First-principles data

Q: What does r²SCAN give for Cd substituting for Al in L21 AlCu<sub>2</sub>Ti (1 of 8 replaced)?
A: The lattice parameter a is 6.002 angstrom, the mean dopant-site bond length (CN = 8) is 2.669 angstrom and the ΔV<sub>atom</sub>/V<sub>atom</sub> is 1.054 %.

Task: estimate the r²SCAN result for Ir substituting for Zn in ilmenite-type ZnTiO3 [R-3] (1 in 14).
Answer: lattice parameter a 5.079 angstrom, lattice parameter c 13.87 angstrom, mean dopant-site bond length (CN = 6) 2.064 angstrom and ΔV<sub>atom</sub>/V<sub>atom</sub> 0.273 %

Q: What does r²SCAN give for Sc5Pb3 [P63/mcm]?
A: The lattice parameter a is 8.518 angstrom and the lattice parameter c is 6.194 angstrom.
In the lab, it shows a = 8.467, c = 6.158 Å (diffraction).

Q: What does r²SCAN give for La<sub>3</sub>PSe<sub>2</sub> [No. 71]?
A: The lattice parameter a is 4.293 angstrom, the cell parameter along the b axis is 6.083 angstrom, the lattice parameter c is 12.99 angstrom, the density is 5.930 g/cc, the mean nearest-neighbour distance is 3.000 angstrom and the minimum nearest-neighbour distance is 2.956 angstrom.

Q: What does PBEsol give for CoMnNi<sub>2</sub> [No. 139]?
A: The lattice parameter a is 3.458 angstrom, the lattice parameter c is 7.111 angstrom, the density is 9.034 g/cc, the mean nearest-neighbour distance is 2.445 angstrom and the minimum nearest-neighbour distance is 2.445 angstrom.

Q: What does HSE06 give for Sn substituting for Mg in ringwoodite (Mg<sub>2</sub>O<sub>4</sub>Si) (1 of 16 replaced)?
A: The lattice parameter a is 8.144 angstrom, the mean dopant-site bond length (CN = 6) is 2.310 angstrom and the ΔV<sub>atom</sub>/V<sub>atom</sub> is 3.166 %.

Q: What does r²SCAN give for Zr substituting for Hf (site 3 of 3) in Hf<sub>5</sub>In [No. 123] (1 of 20 replaced)?
A: The lattice parameter a is 3.139 angstrom, the lattice parameter c is 13.59 angstrom, the mean dopant-site bond length (CN = 12) is 3.153 angstrom and the ΔV<sub>atom</sub>/V<sub>atom</sub> is 0.175 %.

Task: estimate the r²SCAN result for Co4PtNi3 [R3m].
Answer: lattice parameter a 2.543 angstrom and lattice parameter c 49.13 angstrom

Q: What does r²SCAN give for Sc5Co2Ag [Fmmm]?
A: The lattice parameter a is 10.05 angstrom, the cell parameter along the b axis is 10.05 angstrom and the lattice parameter c is 12.07 angstrom.

Task: estimate the r²SCAN result for Ag substituting for W (15-fold site) in Si<sub>3</sub>W<sub>5</sub> [No. 15] (1 of 20 replaced) (remark: doubtful: a label or description may not fit the structure that was computed).
Answer: lattice parameter a 10.83 angstrom

Task: estimate the r²SCAN result for Ge<sub>5</sub>Ni<sub>4</sub>Pd<sub>4</sub>Si<sub>3</sub> [No. 6].
Answer: lattice parameter a 8.132 angstrom, cell parameter along the b axis 3.461 angstrom and lattice parameter c 8.139 angstrom

Task: estimate the r²SCAN result for SrHf3N4 [P63/mmc].
Answer: lattice parameter a 3.255 angstrom and lattice parameter c 22.30 angstrom

Task: estimate the r²SCAN result for Al<sub>8</sub>Co<sub>4</sub>Sc [No. 139].
Answer: lattice parameter a 8.378 angstrom and lattice parameter c 5.028 angstrom

Task: estimate the r²SCAN result for Al<sub>6</sub>La<sub>2</sub>PtSi<sub>4</sub> [No. 166].
Answer: lattice parameter a 4.192 angstrom and lattice parameter c 53.14 angstrom

Task: estimate the r²SCAN result for InAl3P3Sb [Cm].
Answer: lattice parameter a 7.038 angstrom, cell parameter along the b axis 4.065 angstrom, lattice parameter c 13.54 angstrom, density 3.573 g/cc, mean nearest-neighbour distance 2.430 angstrom and average bond length from Al to its 4 closest atoms 2.484 angstrom

Task: estimate the r²SCAN result for Cd substituting for Ta (3-fold site) in Ba<sub>5</sub>O<sub>15</sub>Ta<sub>4</sub> [No. 164] (1 of 4 replaced).
Answer: lattice parameter a 5.807 angstrom, lattice parameter c 12.08 angstrom, mean dopant-site bond length (CN = 3) 2.259 angstrom and ΔV<sub>atom</sub>/V<sub>atom</sub> 2.237 %